First-principles data

formula, symmetry, theory, volume [Å³ per atom], experiment
Cr2AlB2, Cmmm, r²SCAN, 9, -
orthorhombic lutetium aluminum oxide LuAlO3, "Pnma, no. 62", r²SCAN, 10, -
triclinic yttrium indium oxide Y3InO6, "P1, no. 1", r²SCAN, 14, -
cubic magnesium zinc tin telluride Mg24Zn7SnTe32, "P-43m, no. 215", HSEsol, 32, -
monoclinic strontium technetium oxide Sr3TcO6, "P2_1/c, no. 14", r²SCAN, 15, -
Fe3Al2, Fdd2, r²SCAN, 13, -
cubic barium zirconium sulfide Ba6ZrS8, "Fm-3m, no. 225", r2SCAN+rVV10, 33, -
Na2Ti3O7, P21/m, HSE06, 12, volume = 12.16 Å³/atom (diffraction)
hcp Sc, P63/mmc, r²SCAN, 25, volume = 24.81 Å³/atom (diffraction)
monoclinic sodium strontium copper oxide NaSr15Cu8O24, "C2, no. 5", r2SCAN+U, 14, -
TiTe3, P21/m, r2SCAN+rVV10, 27, -
Ba2NiSn6, Amm2, r²SCAN, 30, -
tetragonal potassium calcium arsenide KCaAs, "P4/nmm, no. 129", r²SCAN, 33, -
HgGeS, P21/m, r²SCAN, 26, -
hexagonal sodium tin phosphide NaSnP, "P6_3mc, no. 186", r2SCAN+rVV10, 25, -
α-ZrW2O8, -, r2SCAN+rVV10, 18, volume = 17.44 Å³/atom (diffraction)
orthorhombic Ba3GeCl2, "Immm, no. 71", r2SCANh, 37, -
Hf2TiO6, Pbcn, HSE06, 11, -
tetragonal Cu2AlBTe4, "I-4, no. 82", r²SCAN, 24, -
hexagonal intermetallic CaNi2Al, "P6_3/mmc, no. 194", r²SCAN, 18, -
hetaerolite (ZnMn2O4), -, HSE06, 11, volume = 10.80 Å³/atom (diffraction)
rhombohedral thallium yttrium selenide TlYSe2, "R-3m, no. 166", r2SCAN+rVV10, 29, -
rhombohedral PbSc16Ge15O56, "R-3m, no. 166", r²SCAN, 10, -
cubic magnesium hafnium sulfide Mg6HfS8, "Fm-3m, no. 225", r²SCAN, 19, -